Sn2PbSSeTe (space group I4mm) | revTPSS | heat of formation: -0.43 eV atom⁻¹
AlCoMn₂ (space group F4̄3m), +1% strain along [001], no Poisson relaxation | mBJ | net spin moment: 1.97 μB per atom; vs experiment: unstrained AlCoMn2 (F-43m): saturation moment per atom = 0.4875 μB (polycrystal, 5 K, SQUID)
In2Si (space group I4/mcm) | HSE | heat of formation: 0.29 eV atom⁻¹
Mn₄TaZr (space group F4̄3m) | GGA-PBEsol | cell volume per atom: 13.3 Å³ per atom
tetragonal lead(II) titanate, -3.6% strain along [100], no Poisson relaxation | AM05 | calculated direct gap E_g,dir: 2.201 eV
LiNbO3-type ZnSnO3 (space group R3c), +3% biaxial strain in the (11-20) plane, other dimensions held | r²SCAN | E(ε) − E(0): 25.18 meV/atom | average in-plane normal stress (+ tensile, − compressive): 11.16 GPa
Be3N2 (space group P63/mmc) | HSE | calculated direct gap E_g,dir: 6.170 eV; vs experiment: Be3N2 (Ia-3): band gap = 3.8 eV (film, ellipsometry)
In3Ga2Al2Sb7 (space group R3m) | HSE | calculated direct gap E_g,dir: 0.562 eV
Cl₅SbSr₄ (space group Immm), same cell size and shape as Ba₄SbCl₅ | r²SCAN (remark: without LO-TO splitting) | highest Γ-point phonon frequency: 162 cm^-1
β-cristobalite silicon(IV) oxide (space group I4̄2d), +2.4% shear deformation between [110] and [001] | GGA-PBEsol | E(ε) − E(0): 0.617 meV/atom | shear stress component: 0.554 GPa
stannite-type CuGaSe₄Zn₂ | GW (G₀W₀@r2SCAN) | calculated direct gap E_g,dir: 1.529 eV
alpha-SnS (space group Pnma), -3% biaxial strain in the (001) plane | MACE-MPA-0 (machine-learned potential) | E(ε) − E(0): 4.645 meV/atom | average in-plane normal stress (+ tensile, − compressive): -1.020 GPa
Ba2PtGa (space group R3m) | TM (remark: doubtful) | average band velocity magnitude at E_F: 2.386 10⁵ m/s
Ba₂CaSrTe₄ (space group I4/mmm) | DFT-LDA (remark: doubtful) | electron effective mass m*: 0.37 m0
ordered HgSe₀.₂Te₀.₈ (space group I4̄) | DFT-LDA | cell volume per atom: 32.4 Å³ per atom
ThSi2-type YSi2 (space group I41/amd), +3% biaxial strain in the (110) plane, other dimensions held | PET-OMat-S (machine-learned potential) | min. optical phonon freq. at Γ (imag. as negative): 81.33 cm^-1